{"formula": "rhombohedral Zn4MgSSe4", "sg": "R3m", "case": "biaxially strained by -0.75% in the (10-10) plane", "xc": "HSE06", "computed direct band gap [eV]": 2.615}
{"formula": "thortveitite (scandium disilicate)", "sg": "C2/m", "xc": "MS1", "mean atomic volume [Å3/atom]": 11.7, "measured": "volume 11.47 Å³/atom (diffraction)"}
{"formula": "Mg3RhO6", "sg": "R-3", "xc": "r²SCAN", "mean atomic volume [Å3/atom]": 10.6}
{"formula": "HTT NiLa2O4", "xc": "PBEsol+SOC", "remark": "not the ground state", "magnetic moment per atom [μ_B/atom]": 0.12}
{"formula": "Cd3SnS3Te", "sg": "Amm2", "xc": "PBEsol", "ΔH_f [eV atom⁻¹]": -0.40}
{"formula": "triclinic C11H15CuCl2N2O2", "sg": "P1", "case": "pressurized to 4 GPa", "xc": "rVV10", "remark": "doubtful: the cell isn't fully relaxed", "orientationally averaged effective hole mass (harmonic average) [m_0]": 3.513}
{"formula": "cubic PbTm3Ge", "sg": "Pm-3m", "xc": "PET-OMat-S (machine-learned potential)", "longitudinal sound speed in the polycrystalline material [km/s]": 3.265, "transverse sound velocity v_t of the polycrystalline aggregate [km/s]": 1.837, "Debye temperature from elastic wave velocities [K]": 195.8}
{"formula": "monoclinic Zr2K2O5", "sg": "C2/m", "xc": "r²SCAN", "remark": "doubtful", "orientationally averaged effective hole mass (harmonic average) [m_0]": 2.634}